Calculated properties

Compound & Space group & Case & Theory & Remark & Result & expt. \\
\hline
γ-nitrogen (N) & - & under an applied pressure of 1 GPa & DFT (LDA) & - & calculated Eg^dir 6.653 eV & N2 (Pa-3): optical gap = 8.5 eV (film, 6 K, VUV absorption) \\
PuIn2 & P6/mmm & - & SevenNet-l3i5 (machine-learned potential) & not the ground state & V/N 23.8 Å3/atom & - \\
Cu2LuO2ScSe2 & P4mm, No. 99 & under an applied pressure of 10 GPa & mBJ & - & calculated band gap 1.95 eV & - \\
Ta4InSnC2 & P-6m2 & - & HSEsol & - & calculated band gap 0.00 eV & - \\
GeSi8C3 & P3m1 & - & DFT-PBEsol & - & E_form 0.34 eV per atom & - \\
MnSb2Ti & P-3m1, No. 164 & - & PET-OMat-S (machine-learned potential) & - & modulus of rigidity (Hill average) 43.67 GPa; Young's modulus (Voigt–Reuss–Hill average) 110.8 GPa; elastic tensor component C11 116.6 GPa; elastic tensor component C12 55.29 GPa; elastic tensor component C13 64.76 GPa; elastic tensor component C33 114.9 GPa & - \\
PuGa & I4/mmm & - & DFT (r2SCAN) & - & E_form -0.56 eV per atom & - \\
LaPtSnSi & Cmcm & - & BEEF-vdW & - & calculated band gap 0.00 eV & - \\
CuFe2Zr3 & P4/mmm, No. 123 & - & DFT-PBEsol & - & crystallographic density Dx 7.860 g/cc; average nearest-neighbor distance 2.724 Å; unit-cell parameter a 3.126 Å; c 9.706 Å; average distance from the Zr site to the atoms in its nearest-neighbour shell 2.886 Å & - \\
C6Cl2N4S2 & P2_1/c, No. 14 & - & DD-RSH-CAM & - & calculated Eg^dir 3.035 eV & - \\
IrY3 & Cmcm, No. 63 & under an applied pressure of 2 GPa & DFT (r2SCAN) & - & mean density of states in a window of roughly ±0.2 eV centred on EF 0.971 states/eV per atom & - \\
CrCsSe2 & R-3m, No. 166 & - & LDA (VWN) & - & net spin moment 0.75 μB/atom & - \\
CoHfPd & I4mm, No. 107 & - & DFT-PBEsol & - & V/N 15.1 Å3/atom & - \\
Cu2CdSiTe4 & Ama2 & - & PET-OMat-S+D3(BJ) (machine-learned potential) & - & E_form -0.07 eV per atom & - \\
AlTa2W8 & C2/m, No. 12 & - & DFT (r2SCAN) & - & mean density of states in a window of roughly ±0.4 eV centred on EF 0.556 states/eV per atom; modulus of rigidity (Hill average) 111.4 GPa; Young's modulus (Voigt–Reuss–Hill average) 293.7 GPa; Poisson's ratio νH in the Hill approximation 0.318; speed of sound (longitudinal, polycrystalline) 4.905 km s⁻¹; transverse acoustic velocity vT in polycrystalline form 2.532 km s⁻¹ & - \\
ScTe (scandium monotelluride) & P6_3/mmc, No. 194 & - & SCAN+rVV10 & - & V/N 25.2 Å3/atom & volume = 24.71 Å³/atom (293 K, diffraction) \\
Ba3W2O9 & R-3m & at 3 GPa & DFT (r2SCAN) & - & V/N 13.9 Å3/atom & Ba3W2O9 (R-3c) at ambient pressure: volume = 14.80 Å³/atom (diffraction) \\
Al2Ba2OP2 & I4/mmm, No. 139 & - & hybrid DFT (HSE06) & - & mean density of states in a window of roughly ±0.2 eV centred on EF 0.255 states/eV per atom & - \\
C8H8N4O2 & P2_1/c, No. 14 & - & SG4 & - & calculated Eg^dir 4.447 eV & - \\
Pb2S3Sn2Te & Cm, No. 8 & - & DFT (LDA) & - & photon energy at which the absorption coefficient reaches 10 μm⁻¹ 0.864 eV; R(589 nm) 59.51 %; n at 589 nm 5.282; optical extinction coefficient at a wavelength of 589 nm 3.566; n at 193 nm 1.073; optical extinction coefficient at a wavelength of 193 nm 1.735 & - \\
InCuGa2O4 & P-6m2 & - & DFT-PBEsol & - & V/N 11.8 Å3/atom & - \\
ordered Hf0.5Zr0.5Mn2 & F-43m, No. 216 & two-up, two-down spin sequence & DFT (r2SCAN) & - & net spin moment 0.00 μB/atom & - \\
Al5Ru & P-3m1, No. 164 & - & rSCAN & - & calculated band gap 0.00 eV & - \\
O8Sr2W3 & C2/m, No. 12 & - & vdW-DF-cx & - & mean density of states in a window of roughly ±0.4 eV centred on EF 0.144 states/eV per atom & - \\
HfGe2SiO8 & Cmmm & - & MACE-MPA-0 (machine-learned potential) & - & wavenumber of the lowest-lying optical phonon at the Brillouin zone centre (negative if imaginary) 105.0 cm⁻¹ & - \\
BrI6Rb & R-3m, No. 166 & with the lattice vectors of KBrI6 & hybrid DFT (HSE06) & - & calculated band gap 1.92 eV & - \\
As2Ba3In2P2 & Cm, No. 8 & (001)-plane biaxial strain: -0.75% & hybrid DFT (HSE06) & - & calculated Eg^dir 1.036 eV; total energy per atom referenced to zero strain 1.054 meV atom⁻¹; average in-plane stress (tensile positive) -0.620 GPa & - \\
C8HfMo2TaZr4 & C2/m, No. 12 & (001)-plane biaxial strain: +2% & DFT (r2SCAN) & - & calculated band gap 0.00 eV & - \\
As3CsHg2Mg2 & Pmmm, No. 47 & - & DFT-PBEsol & - & V/N 26.5 Å3/atom & - \\
ordered RuSi0.5Ge0.5 & P3m1, No. 156 & - & PET-OMAD-S (machine-learned potential) & - & transverse acoustic velocity vT in polycrystalline form 3.166 km s⁻¹; θD from the mean sound velocity 450.0 K & - \\
AlH6LiRb2 & Fm-3m, No. 225 & - & DFT-PBEsol & - & V/N 12.7 Å3/atom & - \\
MgCd2HgS4 & I-42m & +0.8% uniaxial strain along [100] & vdW-DF3-opt2 & - & calculated band gap 1.04 eV & - \\